formula, symmetry, case, functional, remark, result, measured
trigonal HgGeBi2, "P3m1, #156", on the lattice of HgSiBi2, PBE, -, DOS within ~0.2 eV of E_F 0.481 states/eV per atom; ⟨v_F⟩ 4.896 10⁵ m/s, -
rhombohedral ZnInPS, "R3m, #160", -, PET-OMAD-S (machine-learned potential), -, formation energy -0.45 eV atom⁻¹, -
rhombohedral chromium(III) selenide, "R-3, #148", +1.5% uniaxial strain along [0001], LDA, -, DOS within ~0.2 eV of E_F 0.178 states/eV per atom; maximum atom-resolved spin moment 2.957 Bohr magnetons, "unstrained Cr2Se3 (R-3): ordered moment 2.6 μB (for Cr, 6.5 K, quoted from the magnetic structure study of Adachi et al.)"
hexagonal Co3Ag, "P-6m2, #187", -, vdW-DF2, doubtful: it includes the strain energy of another functional's geometry, formation energy 0.39 eV atom⁻¹, -
L10 NiFe, P4/mmm, +2% biaxial strain in the (110) plane, MEAM (force field), -, strain energy 5.672 meV per atom; direction-averaged in-plane stress σ_ip (positive for tension) 3.881 GPa, -
tetragonal LaLuAl2O6, "I-42m, #121", -, PBEsol, -, mean electronic dielectric constant ε_∞ 4.444, -
monoclinic MgZn3Se2Te2, "Pm, #6", -, MACE-MPA-0 (machine-learned potential), -, formation energy -0.69 eV atom⁻¹, -
carbon, -, "freestanding sheet, +4.8% uniaxial strain in its plane, at right angles to a shortest lattice vector", PET-OMAD-S (machine-learned potential), -, strain energy 58.89 meV per atom; uniaxial membrane stress (negative in compression) 14.57 N/m, -
rhombohedral ordered CdSe0.5Te0.5, "R3m, #160", -, PBE+D4, -, cell volume per atom 31.5 Å3/atom, -
GaAlBN3, P3m1, at 10 GPa, PET-MAD-S 1.6 (machine-learned potential), -, cell volume per atom 8.9 Å3/atom, -
GeBi2Te4, -, "freestanding sheet, +1% biaxial strain in its plane", PBEsol, -, valence band maximum below the vacuum level 5.23 eV, -
orthorhombic barium iodide, -, +4.5% biaxial strain in the (001) plane, PBEsol, -, computed lowest direct bandgap 3.762 eV, -
cubic double perovskite Sr2ZnMoO6, -, -, LDA (VWN), -, m_e* 1.38 m_0, -
MgCdHgSe3, P3m1, -, PBEsol+D3(BJ), -, m_e* 0.05 m_0, -
cubic magnesium telluride, "Fm-3m, #225", started as P3121, PBE+D3(BJ), -, cell volume per atom 25.4 Å3/atom, MgTe (P63mc): volume 32.42 Å³/atom (diffraction)
fluorite-type cobalt disilicide, -, -, SCAN, -, DOS within ~0.2 eV of E_F 0.319 states/eV per atom; ⟨v_F⟩ 7.975 10⁵ m/s, -